Computed values

1. orthorhombic FeCoPt2 [Cmmm, no. 65], shear strain of +4.5% between the [001] and [010] directions: PBEsol calculated electronic band gap 0.00 eV
2. hexagonal WS2 [P63/mmc, no. 194], biaxial ε∥ = +1.6%, (0001) plane: LDA calculated electronic band gap 0.80 eV [experiment: unstrained WS2 (P63/mmc): band gap 1.4 eV (indirect, bulk)]
3. rhombohedral Y2ScGaN4 [R3m, no. 160], in the unit cell of Y2ScInN4: LDA calculated electronic band gap 0.60 eV
4. 2H-SiC, pressurized to 5 GPa: HSE06 calculated electronic band gap 3.24 eV [experiment: SiC (2H, P63mc) at ambient pressure: band gap 3.2 eV]
5. orthorhombic ordered W0.5Mo0.5S2 [Pmma, no. 51]: GFN1-xTB (tight binding) (remark: doubtful: it relaxed to a cell whose proportions differ from the given one's by over 8%) calculated electronic band gap 1.48 eV [experiment: W0.5Mo0.5S2 (alloy, P63/mmc): band gap 1.4 eV (photoluminescence at ambient conditions)]
6. orthorhombic CoNi3B2 [Fmm2, no. 42], under uniaxial strain of -1% in the [001] direction: PBEsol calculated electronic band gap 0.00 eV
7. monoclinic ordered Sn0.25Ge0.75O2 [P2, no. 3], under uniaxial strain of +2% in the [001] direction: HSE06@PBE calculated electronic band gap 3.18 eV
8. orthorhombic Hf2SnGeO8 [Immm, no. 71], under uniaxial strain of +1.2% in the [100] direction: PBEsol calculated electronic band gap 1.92 eV
9. BaAl2ZrO6 [P4/mmm]: MS2 calculated electronic band gap 1.97 eV
10. hexagonal WAl [P-6m2, no. 187]: rSCAN calculated electronic band gap 0.00 eV
11. hexagonal ordered GaSe0.5S0.5 [P-6m2, no. 187], pressurized to 1 GPa: HSEsol calculated electronic band gap 1.80 eV
12. monoclinic SnGeTi4O12 [C2, no. 5]: PBEsol calculated electronic band gap 3.57 eV
13. cubic LaAlO3: GW (G₀W₀@PBEsol) calculated electronic band gap 4.80 eV [experiment: LaAlO3 (perovskite): band gap 5.6 eV (d-state bandgap)]
14. PbSb2O6-type SrSb2O6: PBE0@PBE calculated electronic band gap 5.21 eV [experiment: band gap 5.0 eV (powder, optical)]
15. trigonal InGa2Bi3 [P3m1, no. 156], biaxial ε∥ = -1.6%, (0001) plane: r2SCAN calculated electronic band gap 0.00 eV
16. monoclinic CdC2Se2 [Pc, no. 7]: RPBE calculated electronic band gap 0.00 eV
17. cubic ordered AlP0.25As0.75 [P-43m, no. 215], under uniaxial strain of -1% in the [001] direction: GW (G₀W₀@PBE) calculated electronic band gap 1.82 eV
18. zinc-blende InP [F-43m]: PBE calculated electronic band gap 0.43 eV [experiment: band gap 1.3 eV (p-type)]
19. cubic Mg2Si [Fm-3m, no. 225]: PBE0@PBE calculated electronic band gap 1.17 eV [experiment: band gap 0.77 eV (cubic)]
20. SnHfS2Se2, free-standing 2D crystal: HSE06 calculated electronic band gap 0.45 eV
21. tetragonal ordered Zr0.25Ti0.75O2 [P-4m2, no. 115], biaxial ε∥ = -2.4%, (001) plane: LDA calculated electronic band gap 2.14 eV
22. monoclinic Cd4SSe2Te [Pm, no. 6], under uniaxial strain of -0.75% in the [010] direction: HSE06@PBE calculated electronic band gap 0.92 eV
23. rhombohedral YNbCS [R3m, no. 160], pressurized to 3 GPa: PBEsol calculated electronic band gap 0.00 eV
24. γ′-Pt3Al, +3% uniaxial deformation along [110], cell otherwise fixed: SCAN calculated electronic band gap 0.00 eV